Crystal  Symmetry  measured  Method  Remark  Result
Cu<sub>2</sub>HgSCl<sub>2</sub>  C2/m, No. 12  -  DFT-HSE06  -  calculated least direct gap 1.98 eV
Li5AuAs2  P63/mmc  -  DFT-HSE06  -  calculated least direct gap 1.13 eV
double perovskite La<sub>2</sub>MgZrO<sub>6</sub>  -  -  DFT-HSE06  -  calculated least direct gap 5.94 eV
LiSnF<sub>3</sub>  P6<sub>3</sub>mc, No. 186  -  HSE06+D3  -  calculated least direct gap 5.52 eV; density 4.53 g/cm³
Cu<sub>4</sub>TiTe<sub>4</sub>  P-42m, No. 111  -  DFT-HSE06  -  calculated least direct gap 1.37 eV
RbCrCl<sub>3</sub>  P4/mbm, No. 127  -  r²SCAN+U+rVV10  -  calculated least direct gap 0.95 eV
RbCrF4  P4/mbm  -  r²SCAN+U  -  calculated least direct gap 3.24 eV
Pt<sub>2</sub>SBr<sub>2</sub>  I-4m2, No. 119  -  HSE06+D3  -  calculated least direct gap 2.65 eV; density 8.72 g/cm³
IrSBr  Pmmn, No. 59  -  DFT-HSE06  -  calculated least direct gap 1.14 eV
CsAlVF6  F-43m  -  DFT-r2SCAN  -  calculated least direct gap 2.72 eV
ScCrO3  Pnma  -  DFT-HSE06  -  calculated least direct gap 4.34 eV
Ba<sub>2</sub>NH  P-3m1, No. 164  -  r²SCAN+rVV10  -  calculated least direct gap 1.78 eV
Cs<sub>2</sub>TiS<sub>6</sub>  C2/c, No. 15  -  DFT-HSE06  -  calculated least direct gap 2.35 eV
antifluorite Rb<sub>2</sub>Se  -  -  DFT-HSE06  -  calculated least direct gap 3.06 eV
Zn2MnO3  Cmc21  -  DFT-HSE06  -  calculated least direct gap 1.99 eV
Pt<sub>3</sub>S<sub>2</sub>Br<sub>2</sub>  Immm, No. 71  -  DFT-HSE06  -  calculated least direct gap 1.96 eV
Bi<sub>2</sub>NBr<sub>2</sub>F  Pm, No. 6  -  DFT-HSE06  -  calculated least direct gap 2.51 eV
ordered AgGa<sub>0.5</sub>Al<sub>0.5</sub>Te<sub>2</sub>  I-4, No. 82  -  DFT-HSE06  -  calculated least direct gap 1.59 eV
Ho3SbS6  R3  -  DFT-HSE06  4f levels left out  calculated least direct gap 2.71 eV
NaMn<sub>2</sub>FeO<sub>6</sub>  Pmc2<sub>1</sub>, No. 26  -  DFT-HSE06  -  calculated least direct gap 2.72 eV
PtIBr  P21/c  -  DFT-HSE06  -  calculated least direct gap 2.42 eV; calculated band gap with spin-orbit coupling 2.21 eV
Cs<sub>3</sub>Ni<sub>2</sub>I<sub>7</sub>  I4/mmm, No. 139  -  r²SCAN+rVV10  -  calculated least direct gap 0.82 eV
MoO<sub>3</sub>  Pm, No. 6  MoO3 (orthorhombic alpha-MoO3, Pnma): smallest direct gap 3.2 eV (nanostructure, diffuse reflectance spectroscopy)  DFT-HSE06  -  calculated least direct gap 1.23 eV
PdBr4  P2/c  -  DFT-HSE06  -  calculated least direct gap 1.12 eV